| compound | symmetry | case | method | remark | work function Φ [eV] | expt. |
|---|---|---|---|---|---|---|
| TiNbO4 | - | (100)-oriented film, thickness ≈ 10 Å, indexed as {110} in the underlying tetragonal cell, S substituted for the outermost O | PBEsol+U | - | 5.29 | - |
| WS2 | - | As substituting for S in a sheet, 1 in 24 | PBEsol | - | 5.75 | - |
| RuRhCo2(110) slab | P4/mmm | 5.6 Å thin film | PBE | - | 4.85 | - |
| IrNiCuAl3(110) slab | P4mm | 4.2 Å thin film | r2SCAN | - | 4.83 | - |
| AgCrTe2(11-20) slab | R3m | 6.2 Å thin film | LDA | - | 5.09 | - |
| NbSSe | R3m | free-standing 2D crystal, 4-layer | vdW-DF-cx | doubtful | 5.86 | - |
| ordered W0.5Mo0.5Ge | - | (10-10)-oriented film, with a thickness of about 8 Å | r2SCAN | - | 4.46 | - |
| ScVSi4 | - | (110)-oriented film, film thickness ~8 Å, plane indexed on the ordered lattice, Mg replacing the outermost Sc atoms | LDA | doubtful: the cells may differ in a second way, such as a distortion that only some of them made, so their differences needn't come from the stated change | 4.63 | - |
| Hf3As2S3(10-10) slab | P-62m | 12.3 Å thin film | PBEsol | - | 4.38 | - |
| B20 NiSi(001) slab | P213 | 6.8 Å thin film | LDA | - | 4.75 | NiSi (Pnma): work function = 4.82 eV |
| In | - | (001)-oriented film, around 13 angstroms thick, outermost indium swapped out for silver | LDA | doubtful | 4.55 | - |
| ThCr2Si2-type BaPd2As2(100) slab | - | 9.0 Å thin film | PBE | - | 3.72 | - |
| AlPb(100) slab | C2/m | 21.1 Å thin film | BLYP | - | 3.28 | - |
| Ca2AgSi | - | (010)-oriented film, roughly 8 angstroms thick, using the ordered phase's crystallographic axes | PBE | - | 2.96 | - |
| FeSi-type RuSi(001) slab | P213 | 4.7 Å thin film | r2SCAN | - | 4.56 | - |
| ZrSi | - | (010) film, about 8 Å thick, with C for the outermost Si | PBE | - | 2.94 | - |
| ordered Ge2.5Si1.5C(010) slab | Cm | 5.5 Å thin film | LDA | - | 4.63 | - |
| ordered Hf0.5Ti0.5Se2 | - | free-standing 2D crystal | PBE | - | 5.31 | - |
| ordered Nb0.5Ta0.5C(110) slab | P4/mmm | 9.0 Å thin film | PBE | - | 3.51 | - |
| TiGeSi | C2/c | (001) surface, 8.7 Å film | LDA | - | 3.90 | - |
| FeB4 | - | (010)-oriented film, with a thickness of about 8 Å | PBEsol | doubtful | 5.84 | - |
| hcp Zn(0001) slab | P63/mmc | 21.6 Å thin film | PBEsol | - | 4.25 | work function = 4.4 eV (single crystal, (0001) face, photoemission) |
| beta-SbO2(001) slab | C2/c | 6.5 Å thin film | r2SCAN | - | 6.57 | - |
| SnCdSSe | R3m | sheet, 4 layers | rev-vdW-DF2 | doubtful | 4.42 | - |
| Ge3Bi3SbAs2Se12 | - | sheet | PBE | doubtful | 4.87 | - |
| TiNbN2(001) slab | I41/amd | 8.6 Å thin film | LDA | - | 3.32 | - |
| WMo3O12 | Amm2 | sheet, 2 layers | LDA | doubtful | 8.16 | - |
| FeSbAs(100) slab | Pmn21 | 7.5 Å thin film | LDA | doubtful | 4.67 | - |
| WAlBi(100) slab | I4mm | 8.8 Å thin film | WC | - | 3.90 | - |
| TaVN2 | Imm2 | (100) surface, 5.8 Å film | PBE | - | 4.22 | - |
| FeCo2Si6(10-10) slab | P-3m1 | 9.8 Å thin film | WC | doubtful | 4.70 | - |
| CrFeAs2 | Pmc21 | (010) surface, 18.1 Å film | PBEsol | - | 3.87 | - |